1. orthorhombic GaInSe3 (Cmc2_1): HSEsol calculated direct band gap 1.831 eV, hole conductivity effective mass (directional harmonic mean) 0.582 m_e
2. rhombohedral ZnCd3MgTe5 (R3m), (11-20) surface plane, 4.5 Å film: DFT-LDA calculated direct band gap 2.361 eV
3. monoclinic La2NSeF (C2/m), (110) surface plane, 3.8 Å film: HISS (remark: doubtful: the cells may differ in a second way, such as a distortion that only some of them made, so their differences needn't come from the stated change) calculated direct band gap 2.717 eV
4. monoclinic CuLaCaTe3 (P2_1/m): HSE calculated direct band gap 1.138 eV
5. beta-strontium cyanamide, (10-10) surface plane, 3.4 Å film: HISS calculated direct band gap 2.649 eV
6. monoclinic Bi2Rh, (010) surface plane, 6.8 Å film: r²SCAN (remark: doubtful: the gap is so narrow that the bands may be crossed or inverted) calculated direct band gap 0.243 eV
7. Y2S2Se (Immm), (010) surface, 10.7 Å film: DFT-LDA calculated direct band gap 1.900 eV
8. tetragonal CaKAs (P4/nmm), (100) surface plane, 12.7 Å film: r²SCAN+D3(BJ) calculated direct band gap 1.373 eV
9. rhombohedral HgCdS2 (R-3m): GGA-PBEsol calculated direct band gap 0.869 eV
10. rhombohedral Ge6SiC (R3m), (11-20) surface plane, 3.8 Å film: r²SCAN calculated direct band gap 0.874 eV
11. monoclinic LaSeO3F (P2_1/m): HSE12s calculated direct band gap 6.083 eV
12. tetragonal Sr5Se4Te (I4/m), (100) surface plane, 14.9 Å film: HSE calculated direct band gap 3.013 eV
13. NaLaSe2 (R-3m), (11-20) surface, 13.0 Å film: sX-LDA calculated direct band gap 2.269 eV
14. SC16 gallium arsenide (Pa-3), (001) surface plane, 10.4 Å film: HSE calculated direct band gap 1.227 eV [measured: bulk GaAs (zincblende, F-43m): band gap 1.43 eV]
15. monoclinic BiSb3Se6 (P2_1/m), (100) surface plane, 11.4 Å film: GGA-PBEsol calculated direct band gap 0.536 eV
16. monoclinic In2Cs2As2O (C2/m), (010) surface plane, 4.3 Å film: HSEsol calculated direct band gap 1.376 eV
17. Al2SiS (I-42d), (110) surface, 11.7 Å film: WC calculated direct band gap 0.737 eV
18. monoclinic Ti2In2O7 (C2/m), (110) surface plane, 5.2 Å film: HSE calculated direct band gap 4.521 eV
19. monoclinic W2S3Se (P2_1/m), two-dimensional structure, 1 layer: HSE06@PBE calculated direct band gap 2.272 eV
20. PdF4 (Cmce), sheet, 2 layers: HSE06+D3(BJ) (remark: doubtful) calculated direct band gap 0.857 eV
21. tetragonal AgScTe2 (P-42_1m): HSE calculated direct band gap 1.062 eV
22. trigonal Ce2N2Se (P-3m1): HSE12 calculated direct band gap 2.301 eV
23. rhombohedral PtS2 (platinum disulfide) (R-3m), two-dimensional structure, 2 layers: DFT-LDA calculated direct band gap 1.464 eV
24. orthorhombic Ag2SrGeS4 (I222), (001) surface plane, 7.6 Å film: HISS+SOC calculated direct band gap 3.101 eV
25. monoclinic Bi2Sb4S4Te5 (Cm), two-dimensional structure, 2 layers: r²SCAN+D3(BJ) calculated direct band gap 0.505 eV
26. tetragonal AgRbC2 (P4/mmm), (110) surface plane, 9.5 Å film: HSE calculated direct band gap 3.630 eV
27. monoclinic Al2In3P5 (Cm), (010) surface plane, 4.0 Å film: HSEsol calculated direct band gap 2.802 eV [measured: Al2In3P5 (alloy, P63mc): band gap 2.23 eV (nanostructure, 300 K, photoluminescence)]
28. monoclinic KICl2 (potassium dichloroiodate) (C2/c), (001) surface plane, 17.3 Å film: GGA-PBEsol calculated direct band gap 2.420 eV
29. monoclinic TiSc4O4Se4 (C2/m), (110) surface plane, 10.1 Å film: HSE calculated direct band gap 1.366 eV
30. Rb2ZrCl2I4 (C2/m): HSE calculated direct band gap 2.991 eV
31. ScSiTe3 (P-31m): r²SCAN+rVV10 calculated direct band gap 1.188 eV
32. In3GaPSb3 (R3m), (11-20) surface, 8.8 Å film: HSE calculated direct band gap 1.426 eV